{"formula": "AsInS3", "case": "point defect Ti_As in a sheet, 1/4 substitution", "xc": "GGA-PBEsol", "substitution energy [eV]": -2.73}
{"formula": "Mo3S5Te", "case": "neutral point defect Va_Mo (next to 6 S) in a sheet, supercell of 27 atoms", "xc": "GGA-PBEsol", "remark": "doubtful: the moment doesn't fit the electron count, so bands are partly filled on this k-mesh", "net spin moment of the cell [μB]": 1.5, "largest spin moment on one atom [μB]": 0.211}
{"formula": "Ga4PAs3", "sg": "P-4m2", "case": "Ge substituting for P, 1 in 4", "xc": "r2SCAN+D3(BJ)", "calculated widest gap near the Fermi level [eV]": 1.195, "calculated gap between filled and empty levels [eV]": 0.000, "experiment": "Ga4PAs3 (alloy, F-43m): band gap 1.72 eV (film, photoluminescence)"}
{"formula": "Au8CuGe2", "sg": "No. 12", "case": "neutral point defect N_i, supercell of 33 atoms", "xc": "r2SCAN+SOC", "density of states within about 0.4 eV of the Fermi level [states/eV per atom]": 0.300}